Computed values

[PBE] rhombohedral Al6InN8Sc (space group R-3m): volume = 9 Å³ per atom
[PBE] Fe9Au2Ga10 (space group C2/m): volume = 14 Å³ per atom
[r2SCAN] cubic O6Pb2SnZr (space group Fm-3m): volume = 14 Å³ per atom
[rigid-ion Morse (force field)] ZrTi3O8 (space group P-4m2), +0.75% uniaxial strain along [110]: volume = 12 Å³ per atom
[PET-OMat-S (machine-learned potential)] AlB3N2As2 (space group P3m1), at 1 GPa: volume = 11 Å³ per atom
[optB88-vdW] hcp Ag (space group P63/mmc): volume = 18 Å³ per atom [measured: volume 17.81 Å³/atom (diffraction)]
[PET-MAD-S 1.6 (machine-learned potential)] orthorhombic BNO2 (space group Pmm2): volume = 9 Å³ per atom
[PBEsol] monoclinic Ni3PdSi4 (space group Pm), +3.6% uniaxial strain along [001]: volume = 13 Å³ per atom
[revPBE] L12 Ag3Au: volume = 18 Å³ per atom
[rSCAN] TiGeSi2O8 (space group Immm), +1% biaxial strain in the (100) plane: volume = 9 Å³ per atom
[SevenNet-0 (machine-learned potential)] orthorhombic NbO4Ru (space group Cmmm), +1% biaxial strain in the (001) plane: volume = 12 Å³ per atom
[PBEsol] hexagonal SiO2 (silicon dioxide) (space group P6_322): volume = 16 Å³ per atom [measured: SiO2 (P3221): volume 12.57 Å³/atom (diffraction)]
[LDA] Au (gold): volume = 17 Å³ per atom [measured: volume 16.88 Å³/atom (293 K, diffraction)]
[Stillinger-Weber (force field)] tetragonal HgS4Zn3 (space group P-4m2), -1.2% biaxial strain in the (001) plane: volume = 21 Å³ per atom
[rVV10] Si6C5Ge (space group P3m1): volume = 13 Å³ per atom
[r2SCAN] tetragonal O4SiSn (space group P-42_1m): volume = 10 Å³ per atom